Simulation summary

[DFT-PBEsol] Fe5Pt4Pd (P4/mmm): electronic density of states near the Fermi level (within about 0.2 eV) = 0.645 states/eV per atom, spin polarization P close to the Fermi level = -38.65 %, maximum spin magnetic moment on a single atom = 2.934 μB
[DFT-PBEsol] Ge3La3Se5Y5 (Cm): atomic volume = 25.6 Å^3/atom
[DFT-HSE06] RuSb (Pnma), (010) surface, 3.8 Å film: electronic density of states near the Fermi level (within about 0.4 eV) = 0.808 states/eV per atom
[DFT-r2SCAN] Br4Cl2Cs2Ru (I4/mmm), neutral Cl vacancy defect, 36-atom cell: total spin moment ms of the cell = 7 μB, maximum spin magnetic moment on a single atom = 1.375 μB
[DFT-HSE06] InPd2SnSr (P4/nmm) (remark: doubtful: it includes the strain energy of another functional's geometry): enthalpy of formation = -0.79 eV atom⁻¹
[DFT-HSE06] aluminum(III) oxide (Al2O3) (P21/c), (010) slab, 6.0 Å film: conduction band minimum below the vacuum level = 3.17 eV; vs experiment: Al2O3 (amorphous): electron affinity 3 eV
[SevenNet-0 (machine-learned potential)] YbPtGe (Pnma): atomic volume = 19.6 Å^3/atom
[mBEEF] C4NbScZr2 (Imma): electronic density of states near the Fermi level (within about 0.4 eV) = 0.167 states/eV per atom
[OFR2] Al6Ru (Cmcm), Pb-on-Al substitution (site 3 of 3), 1 in 24 (remark: doubtful: it includes the strain energy of another functional's geometry): energy of substitution = 1.86 eV
[M06-2X] beta-mercury(II) sulfide, Pb-on-Hg substitution, 6.25% Pb: calculated largest eigenvalue gap in the neighborhood of the Fermi level = 2.849 eV, calculated occupied-unoccupied gap = 2.849 eV; vs experiment: HgS (F-43m): optical gap 0.54 eV (film, absorption edge from transmission and reflection)
[r2SCAN+SOC] Ge8Si5C3 (Cm), P substituting for Si (site 1 of 5), 1 in 15 (remark: doubtful: it includes the strain energy of another functional's geometry): energy of substitution = 0.19 eV
[DFT-HSE06] Zr3GaC (Cmcm): atomic volume = 17.7 Å^3/atom
[DD-RSH-CAM] AlAsGa2Sb2 (P2), Sn-on-Sb substitution (site 3 of 3), 1 in 8: calculated occupied-unoccupied gap = 0.000 eV
[HISS] CaMo2O4 (Imma), vanadium-on-Mo substitution, 1 in 8 (remark: doubtful): calculated largest eigenvalue gap in the neighborhood of the Fermi level = 2.739 eV, calculated occupied-unoccupied gap = 2.739 eV
[DFT-HSE06] ClCoHO (11-20) (P63mc), 6.6 Å film: maximum spin magnetic moment on a single atom = 2.651 μB
[MACE-MPA-0 (machine-learned potential)] LuNaO2 (R-3m): atomic volume = 13.3 Å^3/atom
[DFT-r2SCAN] AgCu2I4 (P-42m), Cd substituting for Cu, 1 in 8: electronic density of states near the Fermi level (within about 0.4 eV) = 0.706 states/eV per atom
[DFT-r2SCAN] Mg2Si (P4/nmm): enthalpy of formation = -0.08 eV atom⁻¹; vs experiment: Mg2Si (Fm-3m): formation enthalpy -67 kJ/mol
[rev-vdW-DF2] Pt3Cu4 (R3), Zn substituting for Pt, 16.7% Zn: electronic density of states near the Fermi level (within about 0.4 eV) = 0.465 states/eV per atom
[r2SCAN+rVV10] MoCoNi2 (I4/mmm), neutral Co-on-Ni antisite, 36-atom cell: electronic density of states near the Fermi level (within about 0.4 eV) = 1.102 states/eV per atom
[LDA+SOC] Fe3Si4 (C2/m), (010) surface, 3.6 Å film: total magnetic moment per atom = 0.83 μB per atom
[DFT-r2SCAN] AlCuTi (11-20) (P-6m2), 10.5 Å film: E_vac − EF = 4.45 eV
[r2SCAN+rVV10] CrF8Sc2 (110) (C2/m), 5.1 Å film: conduction band minimum below the vacuum level = 3.96 eV
[LAK] Mg2Pt5As2 (P4/mmm) (remark: doubtful: it relaxed to a cell whose proportions differ from the given one's by over 8%): enthalpy of formation = -0.48 eV atom⁻¹